Within r²SCAN, YSc₂B₆ (P6/mmm, #191) is found to have a shear elastic modulus of 187 GPa and a modulus of elasticity of 420 GPa.
Within r²SCAN, 36H-SiC is found to have a shear elastic modulus of 203 GPa and a modulus of elasticity of 469 GPa. As measured, SiC (6H, P63mc) has a Young's modulus of 450 GPa (approximate value). As measured, SiC (phase not stated) has a shear modulus of 170 GPa (polycrystal, 298 K).
Within r²SCAN, Li2Mg5S6 (P42/nmc) is found to have a shear elastic modulus of 23 GPa and a modulus of elasticity of 62 GPa.
TaWCo₆ (P6̄m2, #187) was studied in PBEsol, where its shear elastic modulus equals 150 GPa and its modulus of elasticity equals 384 GPa.
Within r²SCAN, Nb₂WB₂ (P4/mbm, #127) is found to have a shear elastic modulus of 205 GPa and a modulus of elasticity of 496 GPa.
Within r²SCAN, PbHfO4 (P21212) is found to have a shear elastic modulus of 56 GPa and a modulus of elasticity of 147 GPa.
Ti5Si3 (P63/mcm) was studied in r²SCAN, where its shear elastic modulus equals 103 GPa and its modulus of elasticity equals 250 GPa. In experiments on Ti5Si3 (P63/mcm), the shear modulus is 96 GPa (single crystal, Hill average of elastic constants measured by resonance) and the Young's modulus is 234 GPa (single crystal, Hill average of elastic constants measured by resonance).
Mn₂VAl (Fm3̄m, #225) was studied in r²SCAN, where its shear elastic modulus equals 82 GPa and its modulus of elasticity equals 195 GPa.
La₃Ti₄O₁₂ (Im3̄, #204) was studied in r²SCAN, where its shear elastic modulus equals 106 GPa and its modulus of elasticity equals 269 GPa.
Within r²SCAN, PbHf2O6 (P42/mnm) is found to have a shear elastic modulus of 86 GPa and a modulus of elasticity of 226 GPa.
Within r²SCAN, ScNi₆In₆ (P6/mmm, #191) is found to have a shear elastic modulus of 50 GPa and a modulus of elasticity of 133 GPa.
α-Si₃N₄ (P31c, #159) was studied in r²SCAN, where its shear elastic modulus equals 145 GPa and its modulus of elasticity equals 362 GPa. Experiment gives it a Young's modulus of 310 GPa (α, ceramic). Experiment gives Si3N4 (phase not stated) a shear modulus of 120 GPa (ceramic, hot-pressed).
Pa2Si (P6222) was studied in r²SCAN, where its shear elastic modulus equals 47 GPa and its modulus of elasticity equals 124 GPa.
Within r2SCAN+rVV10, η-Hf₃N₂ (R3̄m, #166) is found to have a shear elastic modulus of 154 GPa and a modulus of elasticity of 377 GPa.
CaCdAsF (P4/nmm) was studied in r2SCAN+rVV10, where its shear elastic modulus equals 29 GPa and its modulus of elasticity equals 75 GPa.
Within r²SCAN, V₃Cr (R3̄m, #166) is found to have a shear elastic modulus of 74 GPa and a modulus of elasticity of 190 GPa.
Within r2SCAN+rVV10, In₃ClF₂ (P2₁/m, #11) is found to have a shear elastic modulus of 11 GPa and a modulus of elasticity of 28 GPa.
Within r2SCAN+rVV10, La₂NBr (R3̄m, #166) is found to have a shear elastic modulus of 38 GPa and a modulus of elasticity of 97 GPa.
Within r²SCAN, HfZr4Ta2Nb3Al30 (I4mm) is found to have a shear elastic modulus of 102 GPa and a modulus of elasticity of 240 GPa.
Y₃CoNi₂Al₃ (P6̄2m, #189) was studied in PBEsol, where its shear elastic modulus equals 35 GPa and its modulus of elasticity equals 93 GPa.
ZrGe₃ (Cmcm, #63) was studied in r²SCAN, where its shear elastic modulus equals 73 GPa and its modulus of elasticity equals 179 GPa.
Within r²SCAN, YMgIr (P-62m) is found to have a shear elastic modulus of 42 GPa and a modulus of elasticity of 110 GPa.
Within r²SCAN, Ca₂NH (Fd3̄m, #227) is found to have a shear elastic modulus of 44 GPa and a modulus of elasticity of 105 GPa.
Ba₂HfTiO₆ (Fm3̄m, #225) was studied in r²SCAN, where its shear elastic modulus equals 112 GPa and its modulus of elasticity equals 277 GPa.